Calculated properties

| Formula | Space group | System | Theory | Remark | Total magnetic moment per atom [μB/atom] | lab value |
|---|---|---|---|---|---|---|
| MnFePtNi | Cmmm, no. 65 | pressurized to 4.5 GPa | WC | - | 0.93 | - |
| Na2CrO2 | Immm, no. 71 | - | optB88-vdW | - | 0.66 | - |
| Ta4MoWCo2 | P4/mmm, no. 123 | +2.25% biaxial (110) strain at constant perpendicular cell length | DFT (PBE) | - | 0.26 | - |
| TiCrS2 | P-3m1 | - | DFT (PBE) | doubtful | 0.91 | - |
| MnZnSe2 | P3m1 | - | DFT (PBEsol) | - | 1.25 | - |
| CsCo2NbO6 | Pmn21, no. 31 | - | DFT (r2SCAN) | - | 0.00 | - |
| K3CrF7 | P4/mbm, no. 127 | collinear AFM, moments changing sign from one (100) plane to the next | DFT (PBE) | - | 0.00 | - |
| Nb3V2N5 | I4/mmm, no. 139 | -1% equibiaxial strain in (001) | DFT (PBEsol) | - | 0.16 | - |
| Cr2SeTe | Amm2, no. 38 | -2.25% equibiaxial strain in (100) | DFT (LDA) | - | 0.00 | - |
| Mn4O5 | Cmcm | - | DFT (r2SCAN) | not the ground state | 2.00 | - |
| Cr3Fe3Bi2 | P-6m2 | - | DFT (PBE) | - | 0.91 | - |
| VSbS3 | P3m1, no. 156 | - | DFT (LDA) | - | 0.40 | - |
| TaV2MoO6 | R3, no. 146 | +1% axial strain in the [0001] direction | DFT (PBEsol) | - | 0.31 | - |
| Pr2NiTiO6 | Fm-3m, no. 225 | pressurized to 8 GPa | DFT (r2SCAN) | - | 0.60 | - |
| Heusler Co2MnSi | Fm-3m, no. 225 | - | DFT (PBE) | - | 1.25 | saturation moment per atom 1.25 μB (Heusler L2_1, low temperature magnetometry) |
| YMn6Sn6 | P6/mmm | on the lattice of ZrMn6Sn6 | optB88-vdW | - | 0.94 | - |